formula  space group  system  observed  functional  remark  result
MoSiC2  P63mc  As substituting for C (next to 3 Mo and 1 Si), 1 in 16  -  r²SCAN+rVV10  doubtful: the average over energy may be far from the value at the Fermi level itself, and can even change the other way  mean density of states in a window of roughly ±0.4 eV centred on E_F 0.399 states/eV per atom
gamma-lithium iron(III) oxide  -  (001) slab, film thickness 8.4 Å  -  DFT (PBE)  not the ground state  mean nearest-neighbor separation 2.011 Å; slab thickness between the outermost nuclei 6.531 Å; shortest interatomic distance 2.000 Å
Li₉Bi₂Sb  No. 71  -  -  LAK  doubtful: it includes the strain energy of another functional's geometry  mixing enthalpy with respect to Fm3̄m Li₃Sb and Fm3̄m Li₃Bi 1.985 meV per atom
rock-salt SrSe  Fm-3m  (110) surface, 19.7 Å film  bulk SrSe (NaCl structure, Fm-3m): smallest direct gap = 4.47 eV (2 K, at X)  HSE06@PBE  -  computed smallest valence-to-conduction band gap at the same k-point 2.755 eV
ordered Cd₀.₂₅Mg₀.₂₅Zn₀.₅Se₀.₅Te₀.₅  No. 35  -  -  DFT (PBE)  -  computed widest DOS gap near the Fermi level E_F 0.871 eV; computed HOMO-LUMO gap 0.871 eV
CsCl-type YCu  -  (110) slab, film thickness 7.4 Å  -  DFT (PBE)  -  γ_surf 1.09 J m⁻²
shandite (Ni₃Pb₂S₂)  -  In substitutional on Pb (In_{Pb}) (8-fold site), 1-in-8 replacement  -  DFT (r2SCAN)  -  energy of substitution -0.36 eV
ordered BiSbSe₀.₅Te₂.₅  No. 6  -  -  SevenNet-l3i5+D3(BJ) (machine-learned potential)  -  frequency of the lowest Γ-point optical mode (negative values denote imaginary frequencies) 38.97 cm-1
ordered Mg₀.₂₅Zn₀.₇₅O  No. 160  neutral Zn-on-Mg antisite (Zn_{Mg}), 32-atom simulation cell, with respect to the elemental phases  -  optB88-vdW  doubtful: it includes the strain energy of another functional's geometry  ΔE_f 2.41 eV
Pb₃C₂Ge  No. 156  B substitutional on C (B_{C}) (site 2 of 2), with 25% boron  -  DFT (LDA)  -  mean density of states in a window of roughly ±0.4 eV centred on E_F 0.242 states/eV per atom
dhcp cobalt  -  (0001) slab, film thickness 13.9 Å  Co (hcp, P63/mmc): work function = 5.1 eV ((0001) face, 300 K, photoemission)  DFT (LDA)  -  E_vac − E_F 5.37 eV
In₆N₅P  No. 156  -  -  PBE+D3  doubtful: it includes the strain energy of another functional's geometry  formation energy per atom 0.09 eV per atom
ordered Si₀.₅Ge₀.₅  No. 160  neutral Si self-interstitial (Siᵢ), Si-rich limit, 32-atom supercell under +0.5% (0001) biaxial strain ({111} of the parent cubic lattice)  -  DFT (PBEsol)  -  ΔE_f 3.30 eV
ordered Sn₀.₅Ge₀.₅O₂  No. 14  (010) slab, film thickness 9.3 Å  -  DFT (PBEsol)  -  computed VBM–CBM gap 1.73 eV
vanadium dioxide  -  (100) thin film, approx. thickness 9 Å, S instead of the outermost O  -  DFT (PBE)  -  net magnetization 0.33 μ_B/atom
Mn₃Sn  No. 194  -  ordered moment = 3 μB (for Mn, by neutron diffraction)  DFT (PBE)  -  largest atomic spin magnetic moment 1.831 μB